First-principles data

We ran B3LYP on wolframite-type gallium tantalate (-2.4% isotropic strain within the (001) plane) and found that its calculated E$_{g}$^dir is 5.575 eV, its E(ε) − E(0) is 15.03 meV/atom and its mean in-plane stress (negative in compression) is -9.603 GPa.

We ran r²SCAN on BeZn$_{2}$Se$_{3}$ (No. 44) (same cell size and shape as BeZn$_{2}$S$_{3}$) and found that its calculated E$_{g}$^dir is 3.026 eV.

We ran DD-RSH-CAM on Ba2MgCdZn2Se6 (C2/m) (+0.8% biaxial strain in the (010) plane) and found that its calculated E$_{g}$^dir is 3.332 eV.

When CaAgBiO$_{4}$ (No. 82) is calculated with AM05, the calculated E$_{g}$^dir is 0.438 eV.

We ran HSE06 on Mg$_{2}$ZnCdSe$_{4}$ (No. 82) and found that its calculated E$_{g}$^dir is 2.735 eV.

When ordered CdS$_{0.8}$Se$_{0.2}$ (No. 8) is calculated with N12-SX, the calculated E$_{g}$^dir is 1.994 eV.

When MgPb5SSe5 (P2/m) (+1.5% biaxial strain in the (001) plane) is calculated with HSE06, the calculated E$_{g}$^dir is 0.833 eV, the E(ε) − E(0) is 2.828 meV/atom and the mean in-plane stress (negative in compression) is 1.086 GPa.

We ran HSE06+D3(BJ) on Ga$_{2}$Al$_{2}$Te$_{5}$Se (No. 8) and found that its calculated E$_{g}$^dir is 1.304 eV.

When AlBN$_{2}$ (No. 115) (external pressure of 2.5 GPa) is calculated with B3PW91, the calculated E$_{g}$^dir is 4.891 eV.

We ran DD-PBE0+SOC on BeCdSi2P4 (I-4) and found that its calculated E$_{g}$^dir is 1.954 eV.

We ran PBE0@PBE on Tl2AgBiCl6 (Fm-3m) and found that its calculated E$_{g}$^dir is 3.981 eV.

When BaTi2O5 (C2) is calculated with HSE06, the calculated E$_{g}$^dir is 4.309 eV.

Experiment gives unstrained MgTe (F-43m) a band gap of 3.67 eV (2 K). When zinc-blende magnesium telluride (-2% isotropic strain within the (111) plane) is calculated with LDA, the calculated E$_{g}$^dir is 2.197 eV.

Experiment gives Al2S3 (α, P61) a band gap of 4.1 eV (300 K). We ran LDA on Al$_{2}$S$_{3}$ (aluminum sulfide) (No. 148) and found that its calculated E$_{g}$^dir is 2.282 eV.

We ran HSE06 on BaPbSe$_{2}$ (No. 194) (same cell size and shape as BaCaSe$_{2}$) and found that its calculated E$_{g}$^dir is 1.895 eV.

When MgCdSSe (P3m1) is calculated with HSE06, the calculated E$_{g}$^dir is 2.226 eV.